Compound & Symmetry & Method & Result & lab value \\
\hline
monoclinic Bi$_{2}$Pd & - & DFT (PBE) & a-axis lattice constant 12.89 Å; cell length b 4.332 Å; cell parameter along the c axis 5.755 Å; density ρ 11.13 g/cm^3; mean NN distance 2.882 Å; lattice angle β of the conventional cell 103.3 deg & a = 12.75, b = 4.29, c = 5.67 Å (single crystal, single-crystal X-ray films, on the paper's own axes), density = 11.65 g/cm³ (α, X-ray density) \\
GeScSbSe2Te2 & F222 & DFT (PBE) & a-axis lattice constant 8.198 Å; cell length b 8.191 Å; cell parameter along the c axis 11.90 Å; density ρ 5.424 g/cm^3; mean NN distance 2.839 Å; mean nearest-neighbour (NN) distance of scandium for a coordination number of 6 2.850 Å & - \\